SbSeCl (Pm) | r2SCAN+D3(BJ) | computed bandgap energy: 0.87 eV
MgGeP2 (Fdd2) | evGW0@r2SCAN | computed bandgap energy: 2.19 eV [experiment: MgGeP2 (sphalerite, F-43m): band gap 2.0 eV]
rhombohedral Be2BO3H (#167), (0001) plane strained biaxially by +1.5% | HSE06 | computed bandgap energy: 7.63 eV
monoclinic CsIBr (#12), C2/m-ordered, unlike-pair fraction 100% | HISS | computed bandgap energy: 3.29 eV
triclinic C8H20Cu2I2N4S4 (#2), at 0.5 GPa | DD-RSH-CAM | computed bandgap energy: 4.72 eV
UAg2Si2 (P4/nmm) | PBEsol+SOC | computed bandgap energy: 0.00 eV
triclinic CH3N3O2Se (#2) | HISS | computed bandgap energy: 5.81 eV
monoclinic Hf2MoWO10 (#6), (001)-plane biaxial strain: +1%, cell clamped out of plane | r2SCAN+rVV10 | computed bandgap energy: 1.22 eV
akimotoite (MgSiO3) (R-3), -3% uniaxial strain along [1-100] | r2SCAN | computed bandgap energy: 7.25 eV [experiment: unstrained MgSiO3 (enstatite, Pbca): band gap 8.8 eV (300 K, normal-incidence specular reflectance)]
AsS2 (C2/m), +2% uniaxial strain along [010], other dimensions held | evGW0@PBEsol | computed bandgap energy: 1.42 eV
hexagonal La3Pt2AuIn3 (#189) | HSE06 | computed bandgap energy: 0.00 eV
orthorhombic C2N2Te3 (#62), at 2 GPa | evGW0@PBEsol | computed bandgap energy: 2.70 eV
AuTlI4 (C2/m) | HSEsol | computed bandgap energy: 0.98 eV
rhombohedral barium metastannate (#148), at 10 GPa | LDA | computed bandgap energy: 3.09 eV [experiment: BaSnO3 (cubic perovskite, Pm-3m) at ambient pressure: band gap 3.17 eV (single crystal, 5 K, optical absorption)]
orthorhombic BaPdSb2 (#63) | vdW-DF-cx | computed bandgap energy: 0.00 eV
Ti3NiS6 (R-3) | mBEEF | computed bandgap energy: 0.00 eV [experiment: Ni0.3333TiS2 (alloy): band gap 0 eV (a metal, no gap)]
tetragonal Mg2PdAl (#123), -2.4% uniaxial strain parallel to [100] | LDA | computed bandgap energy: 0.00 eV
Ti2TaNbCo4Al4 (Cm), +1.5% biaxial strain in the (001) plane | optB88-vdW | computed bandgap energy: 0.00 eV
orthorhombic SrNi3O4 (#65), at the lattice parameters of SrCu3O4 | PBEsol | computed bandgap energy: 0.00 eV
chalcopyrite CGSe (#122), (110) plane strained biaxially by -1.6% | WC (remark: doubtful: the gap is so narrow that the bands may be crossed or inverted) | computed bandgap energy: 0.14 eV [experiment: unstrained CuGaSe2 (chalcopyrite, I-42d): band gap 1.68 eV]
monoclinic Zn4S2SeTe (#6), (001) plane strained biaxially by -1.6% | evGW0@r2SCAN | computed bandgap energy: 2.02 eV
rhombohedral CGa4Br6O (#160), at 1 GPa | r2SCAN+D4 | computed bandgap energy: 2.44 eV
Sr3RuFe2O9 (P-3m1), +1% biaxial strain in the (11-20) plane, other dimensions held | HSE06 | computed bandgap energy: 0.00 eV
trigonal Ca3Mg6Sb2PAs3 (#157) | TPSS | computed bandgap energy: 1.20 eV